1. Y3Au2Ga (P4/mmm, no. 123), uniaxially strained by -0.75% along [100]: r2SCAN+SOC density of states within about 0.2 eV of the Fermi energy 0.525 states/eV per atom, strain-induced change in total energy 0.189 meV per atom, σ_uniaxial (tensile > 0) -0.585 GPa
2. La2AlSi2 (Immm, no. 71), in the La2InSi2 lattice: DFT-PBEsol density of states within about 0.2 eV of the Fermi energy 0.790 states/eV per atom, isotropically averaged Drude plasma energy 3.286 eV, directionally averaged resistivity–mean free path product 18.01 10⁻¹⁶ Ω m²
3. Nb2AlC (R-3m): r2SCAN+SOC density of states within about 0.2 eV of the Fermi energy 0.559 states/eV per atom, average Fermi velocity 4.173 10⁵ m/s
4. HfSnS2Te2 (P-3m1, no. 164): r2SCAN+rVV10 density of states within about 0.2 eV of the Fermi energy 0.169 states/eV per atom
5. Y2RhGe (Amm2, no. 38), in the Y2AuGe lattice: DFT (LDA) density of states within about 0.2 eV of the Fermi energy 0.816 states/eV per atom, average Fermi velocity 2.874 10⁵ m/s
6. Hf4PdGa (I422, no. 97): DFT-PBEsol density of states within about 0.2 eV of the Fermi energy 0.987 states/eV per atom, G_VRH 27.45 GPa, E_VRH 77.16 GPa, single-crystal elastic constant C11 186.9 GPa, single-crystal elastic constant C12 116.9 GPa, single-crystal elastic constant C13 110.4 GPa
7. CoMn3B2 (Fmm2, no. 42): r2SCAN-L density of states within about 0.2 eV of the Fermi energy 0.886 states/eV per atom, spin polarization ratio near the Fermi energy 12.89 %, largest local spin magnetic moment μ_spin 2.460 μ_B
8. CoNi3S4 (P-43m): WC density of states within about 0.2 eV of the Fermi energy 0.846 states/eV per atom, spin polarization ratio near the Fermi energy 13.25 %, largest local spin magnetic moment μ_spin 0.829 μ_B
9. Ta4Mo3 (P6/mmm, no. 191), in the Ta4Cr3 lattice: SCAN+rVV10 density of states within about 0.2 eV of the Fermi energy 0.857 states/eV per atom
10. ZrV2C2 (Immm, no. 71): DFT (LDA) density of states within about 0.2 eV of the Fermi energy 0.362 states/eV per atom
11. BaCuZn2 (R-3m, no. 166): DFT-r2SCAN density of states within about 0.2 eV of the Fermi energy 0.617 states/eV per atom, average Fermi velocity 5.293 10⁵ m/s, isotropically averaged Drude plasma energy 5.146 eV, ħω_p,ab 5.948 eV, unscreened plasma frequency along c 2.947 eV, directionally averaged resistivity–mean free path product 13.02 10⁻¹⁶ Ω m²
12. Mo2RuNi (Pmm2, no. 25): DFT-PBEsol density of states within about 0.2 eV of the Fermi energy 1.007 states/eV per atom, average Fermi velocity 3.493 10⁵ m/s, G_VRH 107.9 GPa, E_VRH 287.2 GPa, isotropically averaged Drude plasma energy 5.576 eV, directionally averaged resistivity–mean free path product 6.826 10⁻¹⁶ Ω m²
13. LaNi2Mg (R-3m, no. 166): vdW-DF-C09 density of states within about 0.2 eV of the Fermi energy 0.630 states/eV per atom, average Fermi velocity 3.576 10⁵ m/s
14. IrCuAl6 (P4/mmm, no. 123): DFT-PBEsol density of states within about 0.2 eV of the Fermi energy 0.375 states/eV per atom
15. TiVSi (P4/nmm, no. 129), uniaxially strained by +2% along [100]: DFT (LDA) density of states within about 0.2 eV of the Fermi energy 0.505 states/eV per atom, strain-induced change in total energy -0.221 meV per atom, σ_uniaxial (tensile > 0) -0.367 GPa
16. FeC2N2S2 (C2/m, no. 12), uniaxial [100] strain of +1.5%, laterally clamped: DFT (LDA) (remark: not the ground state) density of states within about 0.2 eV of the Fermi energy 0.641 states/eV per atom, spin polarization ratio near the Fermi energy -83.67 %, largest local spin magnetic moment μ_spin 3.359 μ_B; vs measured: unstrained FeC2N2S2 (C2/m): ordered moment 4.95 μB (for Fe, 10 K, neutron powder diffraction)
17. Ti3S3Se2Te (R3, no. 146): SOGGA11 density of states within about 0.2 eV of the Fermi energy 0.323 states/eV per atom
18. Mg2CoSn (P6_3/mmc, no. 194), uniaxially strained by -2% along [11-20]: v2-sregTM density of states within about 0.2 eV of the Fermi energy 0.546 states/eV per atom
19. Sr2Zn4GaSnGe2 (Amm2): PBEsol+D3(BJ) density of states within about 0.2 eV of the Fermi energy 0.213 states/eV per atom
20. AgNiZn2 (P4/mmm): DFT-r2SCAN density of states within about 0.2 eV of the Fermi energy 0.424 states/eV per atom, average Fermi velocity 6.784 10⁵ m/s, isotropically averaged Drude plasma energy 7.252 eV, ħω_p,ab 6.772 eV, unscreened plasma frequency along c 8.128 eV, directionally averaged resistivity–mean free path product 7.796 10⁻¹⁶ Ω m²
21. YRhInGa4 (P4/mmm, no. 123): DFT-HSE06 (remark: doubtful: differences from other cells or methods may come from unequal k-meshes, smearings or other settings) density of states within about 0.2 eV of the Fermi energy 0.257 states/eV per atom
22. In2AlP2As (P-3m1, no. 164): DFT-PBEsol density of states within about 0.2 eV of the Fermi energy 0.436 states/eV per atom, G_VRH 36.70 GPa, E_VRH 96.44 GPa, single-crystal elastic constant C11 134.6 GPa, single-crystal elastic constant C12 58.09 GPa, single-crystal elastic constant C13 66.98 GPa
23. CuAgZn2 (Fm-3m): AM05 density of states within about 0.2 eV of the Fermi energy 0.236 states/eV per atom, average Fermi velocity 14.15 10⁵ m/s
24. MoP (P-6m2), +1.5% shear strain between [0001] and [11-20]: WC density of states within about 0.2 eV of the Fermi energy 0.407 states/eV per atom, average Fermi velocity 6.019 10⁵ m/s